r²SCAN+rVV10+SOC predicts that a sheet of rhombohedral PbSnSe2Te in R3m, rhombohedral (1-layer) (remark: doubtful: it includes the strain energy of another functional's geometry) has a ΔEf of -0.2 eV/atom. DFT-PBEsol gives a neutral vacancy on the tantalum sublattice (V_Ta) in cubic TaCoW2 in F-43m, cubic (32 atoms per supercell) (remark: not the ground state) an electronic density of states near the Fermi level (within about 0.4 eV) of 0.860 states/eV per atom, a spin polarization ratio near the Fermi energy of 3.35 %, a cell spin magnetic moment of 9.484 μ_B and a largest local magnetic moment (spin contribution) of 1.250 μ_B. RPBE gives cubic ZrPdSn in F-43m, cubic a calculated band gap of 0.5 eV. PET-MAD-S 1.6 (machine-learned potential) gives trigonal Al6AsP2Sb3 in P31m, trigonal a compression modulus of 62 GPa. DFT-PBE gives the (010) surface of Mg2CdZnO4 in Amm2 (4.0 Å film) a γ_surf of 2.8 J m-2. DFT-PBEsol predicts that monoclinic Li3InCo2O6 in C2/m, monoclinic has a density of 5.425 g/cc, an average nearest-neighbor distance of 1.966 Å, an a of 5.075 Å, a unit-cell parameter b of 8.840 Å, a c of 5.032 Å and a β (conventional cell) of 108.6 degrees. Measurements on CrSb (P63/mmc) find a formation enthalpy of -6 kJ/mol, or -0.031 eV per atom (give or take 0.028, at 298 K, by direct synthesis calorimetry). MACE-MPA-0 (machine-learned potential) predicts that NiAs-type chromium antimonide has a ΔEf of 0.1 eV/atom. HSE06@PBE predicts that a sheet of monoclinic HfSSe in C2/m, monoclinic (layer count 2) has an ionisation energy of 6.2 eV.